Q: What does DFT-PBE give for Ti2Fe12P7 (P-6)?
A: The largest local spin magnetic moment μ_spin is 1.100 Bohr magnetons.

Q: What does LAK give for cadmium manganite (I41/a) (remark: not the ground state)?
A: The largest local spin magnetic moment μ_spin is 3.762 Bohr magnetons.

Task: estimate the DFT (LDA) result for Sr2TiMoO6 (I4/m) (remark: doubtful).
Answer: largest local spin magnetic moment μ_spin 0.000 Bohr magnetons

Q: What does DFT-PBE give for MnGa4 (Im-3m) (-1.5% [111] uniaxial strain)?
A: The largest local spin magnetic moment μ_spin is 1.182 Bohr magnetons, the E(ε) − E(0) is 1.951 meV atom⁻¹ and the σ (uniaxial, tension positive) is -2.436 GPa.
As measured, MnGa4 (Im-3m) has an ordered moment of 0.8 μB (for Mn, at 1.5 K, by neutron powder diffraction, on a polycrystal).

Q: What does PBE+U give for MgMn8O13 (R-3)?
A: The largest local spin magnetic moment μ_spin is 4.170 Bohr magnetons.

Q: What does PBE+U give for Na2MgCrF7 (Imma)?
A: The largest local spin magnetic moment μ_spin is 2.920 Bohr magnetons.

Task: estimate the DFT-r2SCAN result for LiCoSbO4 (Imma).
Answer: largest local spin magnetic moment μ_spin 2.670 Bohr magnetons

Q: What does DFT-r2SCAN give for AgFeC2O6 (R-3) (-1% [0001] uniaxial strain) (remark: not the ground state)?
A: The largest local spin magnetic moment μ_spin is 3.973 Bohr magnetons.